InN8Sc3Y4 (P2/m), -1% uniaxial strain along [001]; PBEsol; cell parameter a 5.739 angstrom; unit-cell parameter b 3.332 angstrom; lattice parameter c 10.88 angstrom; D_calc 5.800 g/cc; mean nearest-neighbour (NN) spacing 2.308 angstrom; smallest first-neighbour distance of nitrogen 2.267 angstrom
K2NbO6Ta (R3m), +3% biaxial strain in the (0001) plane; PBE; average electron effective mass 1.61 m₀
K4Ni3ZnF12 (Im-3m); PBE+U; calculated band gap on the k-point mesh, which may exceed the true gap (0 if below 0.1 eV) 4.61 eV
erbium orthoniobate (Cmmm); MACE-MPA-0 (machine-learned potential); V/N 13 Å³ per atom
Cd4S3SnTe2 (I4mm), at 1 GPa; r²SCAN; volume change -1.859 %
HfMoN2 (P-3m1); PET-OMat-S (machine-learned potential) (remark: without LO-TO splitting); highest phonon wavenumber at q = 0 (without LO–TO splitting) 510 1/cm
CdGeBr6, sheet; PBEsol; calculated smallest direct gap 1.582 eV
N2RuSr (P4/nmm), on the lattice of SrSnN2; optB88-vdW; calculated bandgap energy 0.0 eV
AlLa2O6Sc (R-3), -0.8% biaxial strain in the (0001) plane; PBEsol (remark: doubtful); average electron effective mass 1.73 m₀
bismuth orthophosphate (I41/amd); PBE (remark: without LO-TO splitting); highest phonon wavenumber at q = 0 (without LO–TO splitting) 970 1/cm; vs experiment: BiPO4 (P21/c): highest zone-centre phonon 1076 cm⁻¹ (FTIR of powder)
S2Sb2Te (I41md); MACE-MPA-0+D3(BJ) (machine-learned potential) (remark: doubtful: it relaxed to a cell whose proportions differ from the given one's by over 8%; without LO-TO splitting); highest phonon wavenumber at q = 0 (without LO–TO splitting) 336 1/cm
AsLi2S4Sc (C2/m); MS2; hole effective mass (harmonic mean over directions) 0.715 m₀
Hg2Na (P6/mmm); LDA; density of states within about 0.2 eV of the Fermi energy 0.317 states/eV per atom
In3N8V3 (P-6); PBEsol; V/N 15 Å³ per atom
AsGa6P5 (P3m1); PBE; calculated smallest direct gap 0.934 eV
Ba3O9Ti2Zr (P4mm); r²SCAN; V/N 14 Å³ per atom